{"formula": "hexagonal CoAl intermetallic", "sg": "No. 187", "case": "(11-20) facet, 5.4 Å film", "xc": "GGA-PBEsol", "WF [eV]": 4.20}
{"formula": "rhombohedral CoAg intermetallic", "sg": "No. 166", "xc": "LDA", "density of states within about 0.4 eV of the Fermi energy [states/eV per atom]": 1.189, "spin polarisation of the electronic states near the Fermi level [%]": -72.80, "largest atomic spin magnetic moment [μ_B]": 1.660}
{"formula": "ZrSn2GeO8", "sg": "I-4", "xc": "GGA-PBEsol", "remark": "doubtful: the cell and its end members may not have kept one structure", "ΔE_mix vs. I-42m Zr3GeO8 and I-42m Sn3GeO8 [meV atom⁻¹]": 6.285}
{"formula": "rhombohedral AgCrS2 (silver chromium sulfide)", "sg": "No. 160", "case": "under -2% of biaxial strain in the (0001) plane", "xc": "LAK", "largest atomic spin magnetic moment [μ_B]": 2.973, "observed": "unstrained AgCrS2 (R3m): ordered moment 2.66 μB (for Cr, 1.5 K, neutron powder diffraction)"}